{"compound": "MgInAlO4", "space_group": "R3m", "method": "DFT (PBEsol)", "average volume per atom [A^3/atom]": 11}
{"compound": "InGaP2", "space_group": "P3m1", "system": "-1.6% uniaxial strain along [0001]", "method": "DFT-LDA", "mean ε_trans [%]": 0.366}
{"compound": "Mn2S2Se", "system": "atomically thin sheet, on the lattice of Ti2S2Se", "method": "DFT (PBE)", "mean nearest-neighbour distance [Å]": 2.317, "thickness between the outermost atoms [Å]": 6.412, "⟨d⟩ from the Mn site to its 4 NNs [Å]": 2.319}
{"compound": "GaAl3N4", "space_group": "Pm", "system": "+2% biaxial strain in the (010) plane", "method": "DFT (PBEsol)", "lowest zone-center optical phonon frequency (negative if imaginary) [cm-1]": 168.5, "average electronic part of the relative permittivity": 4.950, "polarization-averaged long-wavelength refractive index": 2.225}
{"compound": "Y3MnB7", "space_group": "Cmcm", "method": "WC", "computed energy gap [eV]": 0.0}
{"compound": "zinc blende gallium nitride", "space_group": "F-43m", "method": "GW (G0W0@LDA)", "computed energy gap [eV]": 2.8, "measured": "band gap 3.3 eV (zincblende, 0 K, direct)"}
{"compound": "FeMn3", "space_group": "Pm-3m", "method": "optB88-vdW", "remark": "doubtful", "N(E) within ~0.2 eV of E_F [states/eV per atom]": 1.530, "Fermi-surface average of v_F [10⁵ m/s]": 3.028}
{"compound": "In4PAs3", "space_group": "Amm2", "method": "DFT (PBE)", "heat of formation [eV/atom]": -0.2}
{"compound": "InAlSb2", "space_group": "R3m", "system": "on the lattice of InGaSb2", "method": "PET-OMat-S (machine-learned potential)", "elastic stiffness c44 [GPa]": 19.16, "Poisson's ratio (Voigt–Reuss–Hill average)": 0.285, "polycrystalline longitudinal elastic wave velocity v_l [km s⁻¹]": 3.863, "transverse elastic wave velocity in the polycrystal [km s⁻¹]": 2.120, "Debye temperature from elastic constants [K]": 218.6}
{"compound": "NbPt3S6Se2", "space_group": "P2/m", "method": "optB88-vdW", "remark": "doubtful", "N(E) within ~0.4 eV of E_F [states/eV per atom]": 0.349}
{"compound": "rhombohedral lanthanum aluminate", "system": "+3% biaxial strain in the (11-20) plane, other dimensions held", "method": "DFT-LDA", "lowest zone-center optical phonon frequency (negative if imaginary) [cm-1]": -58.75, "average electronic part of the relative permittivity": 4.721, "polarization-averaged long-wavelength refractive index": 2.173, "measured": "unstrained LaAlO3 (R-3c): refractive index 2 (at 1240 nm, spectroscopic ellipsometry); unstrained LaAlO3 (perovskite, R-3c): electronic permittivity 4.51 (single crystal, FTIR reflectivity with factorized TO-LO fit)"}
{"compound": "B1 lead telluride", "system": "+1.5% uniaxial strain along [001], other dimensions held", "method": "GW (G0W0@PBE)", "computed energy gap [eV]": 1.2, "measured": "unstrained PbTe (Fm-3m): band gap 0.32 eV (298 K)"}
{"compound": "zinc blende copper(I) chloride", "method": "PBEsol+D3(BJ)", "average volume per atom [A^3/atom]": 18, "measured": "volume 19.90 Å³/atom (diffraction)"}
{"compound": "MnFeNi6", "space_group": "P4/mmm", "system": "+1.5% biaxial strain in the (100) plane, other dimensions held", "method": "MEAM (force field)", "strain energy [meV atom⁻¹]": 6.068, "⟨σ_∥⟩ (tension positive) [GPa]": 5.541}
{"compound": "Nb2W2Se5Te3", "space_group": "P3m1", "system": "+1% biaxial strain in the (0001) plane", "method": "rSCAN", "N(E) within ~0.4 eV of E_F [states/eV per atom]": 0.398}
{"compound": "AuAg3In", "space_group": "R3m", "method": "SevenNet-l3i5 (machine-learned potential)", "remark": "without LO-TO splitting", "highest Γ-point phonon frequency [cm-1]": 144}
{"compound": "cubic perovskite magnesium titanate", "method": "PBE+U", "lowest zone-center optical phonon frequency (negative if imaginary) [cm-1]": -235.9}
{"compound": "defect chalcopyrite cadmium gallium telluride", "method": "HSE06@PBE", "computed minimum vertical band gap [eV]": 1.862}
{"compound": "molybdenum ditelluride (MoTe2)", "system": "atomically thin sheet", "method": "DFT (PBE)", "N(E) within ~0.2 eV of E_F [states/eV per atom]": 0.231}
{"compound": "Mg3Si", "space_group": "P63/m", "method": "SCAN", "remark": "doubtful: it includes the strain energy of another functional's geometry", "heat of formation [eV/atom]": 0.0}
{"compound": "Mg6ZnO7", "space_group": "R-3m", "system": "-1% uniaxial strain along [11-20]", "method": "r2SCAN meta-GGA", "harmonic average of the effective mass of holes over crystal directions [m₀]": 1.563, "strain energy [meV atom⁻¹]": 0.927, "tension-positive uniaxial stress [GPa]": -3.205}
{"compound": "MgCdZnO3", "space_group": "P3m1", "system": "-0.5% biaxial strain in the (0001) plane", "method": "r2SCAN meta-GGA", "remark": "without LO-TO splitting", "highest Γ-point phonon frequency [cm-1]": 638}
{"compound": "scandium dihydride (ScH2)", "space_group": "Fm-3m", "system": "on the lattice of TiH2", "method": "DFT (PBE)", "mean nearest-neighbour distance [Å]": 1.915, "⟨d⟩ from the Sc site to its 8 NNs [Å]": 1.915}
{"compound": "scandium tantalate (ScTaO4)", "space_group": "P2_1", "system": "-0.5% uniaxial strain along [100]", "method": "DFT (PBE)", "strain energy [meV atom⁻¹]": 0.256, "tension-positive uniaxial stress [GPa]": -1.216}